DFT results

| crystal | symmetry | case | functional | remark | result | expt. |
|---|---|---|---|---|---|---|
| CdIn₂SiO₆ | #187 | - | HSE06 | - | theoretical band gap 0.00 eV | - |
| Ta2Se5 | Pmmn | - | HSE06@PBE | - | theoretical smallest direct gap 1.781 eV | - |
| Ga₄N₃As | #156 | - | PET-OMat-S (machine-learned potential) | - | formation energy -0.23 eV per atom | - |
| Na₃Bi₂PS₆ | #164 | - | MACE-MPA-0 (machine-learned potential) | - | bulk modulus 41 GPa | - |
| RuCuAl | #74 | - | PET-OMat-S (machine-learned potential) | - | volume 14.2 Å³ per atom | - |
| Mg3ZnO4 | Cmmm | -1.6% uniaxial strain along [010] | PBE | - | energy relative to the unstrained cell 1.587 meV/atom; uniaxial stress, positive in tension -3.204 GPa | - |
| Li₂MgSn | #123 | - | r2SCAN | - | density of states within about 0.2 eV of the Fermi level 0.243 states/eV per atom | - |
| GaAlO₃ | #8 | +2% isotropic strain within the (100) plane | PBEsol | - | lattice constant a 11.83 Å; lattice constant b 3.042 Å; lattice constant c 5.837 Å; density 4.729 g/cm³; mean distance to the nearest neighbour 1.836 Å; shortest distance from Ga to its first shell of neighbours 1.832 Å | - |
| silicon carbide (SiC) | #187 | - | PBEsol | - | volume 9.0 Å³ per atom | SiC (R3m): volume = 10.33 Å³/atom (diffraction) |
| FeCoPt | #156 | - | rSCAN | - | net magnetic moment 1.70 μB per atom | - |
| Ta₂NbWSe₈ | #10 | - | PET-MAD-S 1.6 (machine-learned potential) | - | volume 22.1 Å³ per atom | - |
| zinc-blende InP | F-43m | - | GW (G0W0 from LDA) | - | theoretical band gap 1.00 eV | band gap = 1.35 eV (cubic (-43m)) |
| MnFe2Co4Ni5 | Pmmm | at 8 GPa | PBEsol | - | longest distance from Ni to its first shell of neighbours 2.442 Å; change in volume -3.538 % | - |
| CaTl₂Si₂ | #99 | biaxially strained by +1% in the (110) plane, cell otherwise fixed | revPBE+D3(BJ) | - | energy relative to the unstrained cell 1.517 meV/atom; mean in-plane stress, positive in tension 0.745 GPa | - |
| α-cristobalite silica | #92 | +1.2% axial strain in the [100] direction | PBEsol | - | volume 15.2 Å³ per atom | unstrained SiO2 (P41212): volume = 14.40 Å³/atom (338 K, diffraction) |
| Li4SiO4 | Cmcm | - | vdW-DF-cx | doubtful: it includes the strain energy of another functional's geometry | formation energy -2.44 eV per atom | Li4SiO4 (P21/m): formation enthalpy = -552.5 kcal/mol (298 K) |
| AlSb | F-43m | +1% biaxial strain in the (001) plane | SCAN | without LO-TO splitting | highest zone-center phonon frequency 316 cm⁻¹ | unstrained AlSb (F-43m): highest zone-centre phonon = 319 cm⁻¹ (infrared reststrahlen reflectivity) |
| SnSi₃O₈ | #143 | +1.5% isotropic strain within the (0001) plane | PBEsol | - | theoretical smallest direct gap 3.396 eV | - |
| CoPt₂NiSi₄ | #6 | - | PBEsol | - | volume 13.2 Å³ per atom | - |
| ZrHfO4 | P4/mmm | - | SevenNet-0 (machine-learned potential) | - | formation energy -3.41 eV per atom | - |
| GeZrTa2O8 | P-4m2 | - | MACE-MPA-0 (machine-learned potential) | - | volume 11.5 Å³ per atom | - |
| Ag₂Tl₃MnF₉ | #26 | - | r2SCAN | - | largest spin moment on one atom 2.930 μB | - |
| SnSiO₄ | #216 | - | r2SCAN | - | theoretical smallest direct gap 3.756 eV | - |
| BaSrHfZrO₆ | #129 | - | SevenNet-l3i5 (machine-learned potential) | - | formation energy -3.29 eV per atom | - |
| Ca₄AlGa₃Si₄H₄ | #156 | - | PBEsol | without LO-TO splitting | highest zone-center phonon frequency 1224 cm⁻¹ | - |
| RbH₈ScN₄ | #85 | - | PBEsol | - | volume 10.5 Å³ per atom | - |
| Al2NP | R3m | +0.8% uniaxial strain along [1-100] | HSE06 | - | theoretical band gap 0.26 eV | - |
| cubic perovskite rubidium calcium bromide | - | - | LDA | - | mean electron effective mass 0.33 electron masses | - |
| LiCu | R-3m | - | PBE | - | density of states within about 0.2 eV of the Fermi level 0.334 states/eV per atom | - |
| Ni₂NBr | #156 | P = 5 GPa | PBEsol | - | density of states within about 0.2 eV of the Fermi level 0.956 states/eV per atom | - |
| BaSr₂O₃ | #164 | -3% uniaxial deformation along [0001], cell otherwise fixed | SevenNet-l3i5 (machine-learned potential) | - | energy relative to the unstrained cell 7.720 meV/atom; uniaxial stress, positive in tension -4.334 GPa | - |
| Bi₄AsTe₄Cl | #12 | -3% isotropic strain within the (100) plane | PBE+D3(BJ) | - | longest distance from As to its first shell of neighbours 3.019 Å; strain normal to the (100) plane 3.446 % | - |